DFT results

formula, symmetry, system, theory, result, lab value
CdBeTe₂, P4̄2c, -, r2SCAN+rVV10, modulus of rigidity (G) 23 GPa; E-modulus 60 GPa, -
Rb₂PaTaO₆, Fm3̄m, -, DFT (r2SCAN), electron self-trapping energy 0.96 eV; self-trapped electron level depth 1.81 eV; self-trapping energy of a metal- or metalloid-centered electron polaron 0.96 eV, -
Sc₂Hf₇N₁₀, P1̄, -, DFT (r2SCAN), mean atomic volume 12.0 Å^3/atom, -
YCuS₂, Pnma, -, DFT (r2SCAN), modulus of rigidity (G) 32 GPa; E-modulus 84 GPa, -
NdNiGe, Pnma, -, DFT-PBEsol, mean atomic volume 18.4 Å^3/atom, -
(011)-oriented LiYbYWO₆ surface, P2₁, -, DFT (r2SCAN), surface formation energy 1.08 J/m^2, -
Ir₄SiTe₇, R3, -, DFT (r2SCAN), mean atomic volume 21.9 Å^3/atom, -
PbGe₁₂Si₁₁O₄₆(O₂), P1, -, DFT (r2SCAN), mean atomic volume 13.5 Å^3/atom, -
Gd₇AlV₈O₃₂, Fmm2, -, hybrid DFT (HSE06), crystal density 5.32 g/cm³; E_hull (compound itself excluded from the hull) 50 meV atom⁻¹, -
(101)-oriented scheelite-type rubidium perrhenate surface, -, -, DFT (r2SCAN), surface formation energy 0.20 J/m^2, -
beta-yttrium fluorosulfide, -, -, r2SCAN+rVV10, mean atomic volume 19.6 Å^3/atom, volume = 19.75 Å³/atom (diffraction)
V₂Mo₄N₇, P6₃/mcm, -, DFT (r2SCAN), mean atomic volume 9.9 Å^3/atom, -
(101)-oriented HfSiAs surface, Pnma, -, "BEEF-vdW, on RPBE's structures", H adsorption energy (BEEF-vdW) -0.55 eV, -
Mg₂FeTi₃N₆, Imma, -, DFT (r2SCAN), bulk elastic modulus 225 GPa, -
ordered AgIn₀.₅Al₀.₅Te₂, I4̄2m, -, HSE06+D3, ΔEf -0.33 eV per atom, -
MnFeRh2, Fm-3m, -, DFT (r2SCAN), crystal density 9.55 g/cm³; cohesive energy (E_coh) 5.06 eV per atom; density of states at the Fermi energy 0.288 per eV per atom, -
Li2CuO2, Immm, -, r2SCAN+U, net magnetization 0.00 Bohr magnetons per atom, "saturation moment per atom = 0.198 μB (single crystal, in a saturating field, 1.45 K, pulsed-field magnetization to 60 T)"
Sr2Bi2HfTa2O12, Pc, -, r2SCAN+rVV10, modulus of rigidity (G) 76 GPa; E-modulus 181 GPa, -
K₂Mo₉N₁₂, P3̄1m, -, DFT (r2SCAN), net magnetization 0.00 Bohr magnetons per atom, -
(022̄1)-oriented Ga₂Al₅Te₁₀ surface, R3, -, r2SCAN+rVV10, surface formation energy 0.42 J/m^2, -
K2Ti(OH)6, R-3, -, r2SCAN+rVV10, crystal density 2.63 g/cm³; E_hull (compound itself excluded from the hull) 2 meV atom⁻¹; cohesive energy (E_coh) 4.28 eV per atom, -
TlMg₅Cd₂AlSe₈, P2₁/m, -, DFT (r2SCAN), ΔEf -1.12 eV per atom, -
CuZn2AlS4, I-42m, -, hybrid DFT (HSE06), calculated smallest direct gap 3.02 eV; crystal density 3.76 g/cm³; E_hull (compound itself excluded from the hull) 1 meV atom⁻¹, -
pyrochlore Lu₂Pt₂O₇, -, -, DFT (r2SCAN), mean atomic volume 11.7 Å^3/atom, -
WMo₂Al, Fm3̄m, -, DFT (r2SCAN), ΔEf -0.01 eV per atom, -
Be₃Se₂S, Cmc2₁, Se-site As, "r2SCAN+rVV10, against HSE06's band edges", "acceptor CTL w.r.t. VBM 1.13 eV; trap depth of the deepest defect level, relative to the nearest band edge 1.13 eV; acceptor-related emission peak energy 2.64 eV; classical energy barrier to non-radiative capture at the defect 3.85 eV", -
rutile HfO2, P42/mnm, -, r2SCAN+U, crystal density 9.27 g/cm³, HfO2 (phase not stated): density = 10.108 g/cm³ (X-ray diffraction)
(111)-oriented W₅B₂S surface, I4/mcm, -, DFT (r2SCAN), surface formation energy 1.34 J/m^2, -
Ca4Mg5Rh2O4, I4/mmm, -, r2SCAN+rVV10, ΔEf -1.81 eV per atom, -
Ru₉Zn₇Sb₈, Fm3̄m, -, DFT (r2SCAN), bulk elastic modulus 149 GPa, -
Gd₁₆NbSi₇O₄₀, P1, -, hybrid DFT (HSE06), calculated energy gap including spin-orbit interaction 2.38 eV, -
KGdOF₂, Pnma, -, DFT (r2SCAN), modulus of rigidity (G) 31 GPa; E-modulus 80 GPa, -